We ran r²SCAN+D3(BJ) on InGa5S6 (Cm, monoclinic) and found that its volume is 22.2 Å³/atom. When Te (P3221) is measured, the volume is 34.00 Å³/atom (diffraction). We ran PBE+D3(BJ) on trigonal tellurium and found that its volume is 31.8 Å³/atom.